When ordered Ba₀.₅SrCa₀.₅SnTiO₆ in R3m, no. 160 is calculated with MACE-MPA-0 (machine-learned potential) (remark: without LO-TO splitting), the highest optical phonon frequency at Γ is 792 1/cm.
We ran optB86b-vdW on ordered Mg₀.₅Cd₀.₅Cl in C2/m, no. 12 (remark: without LO-TO splitting) and found that its highest optical phonon frequency at Γ is 370 1/cm.
We ran MACE-MPA-0+D3(BJ) (machine-learned potential) on Al₄As₄GaInP₂ in Cm, no. 8 (remark: without LO-TO splitting) and found that its highest optical phonon frequency at Γ is 411 1/cm.
We ran r²SCAN on CoMo₄Nb in F-43m, no. 216 (remark: not the ground state; doubtful; without LO-TO splitting) and found that its highest optical phonon frequency at Γ is 356 1/cm.
When In₆O in R-3m, no. 166 is calculated with r²SCAN (remark: without LO-TO splitting), the highest optical phonon frequency at Γ is 513 1/cm.
We ran GGA-PBEsol on Ir₇Ti₂ in Fmmm, no. 69 (remark: without LO-TO splitting) and found that its highest optical phonon frequency at Γ is 322 1/cm.
Measurements on In0.8Ga0.2As (alloy, F-43m) find a highest zone-centre phonon of 250 cm⁻¹ (far-infrared reflectivity). We ran MACE-MPA-0 (machine-learned potential) on ordered In₀.₈Ga₀.₂As in R-3m, no. 166 (remark: without LO-TO splitting) and found that its highest optical phonon frequency at Γ is 133 1/cm.
We ran PET-OMat-S (machine-learned potential) on Cd₂Pb₂Se₅Sn in I4mm, no. 107 (remark: without LO-TO splitting) and found that its highest optical phonon frequency at Γ is 170 1/cm.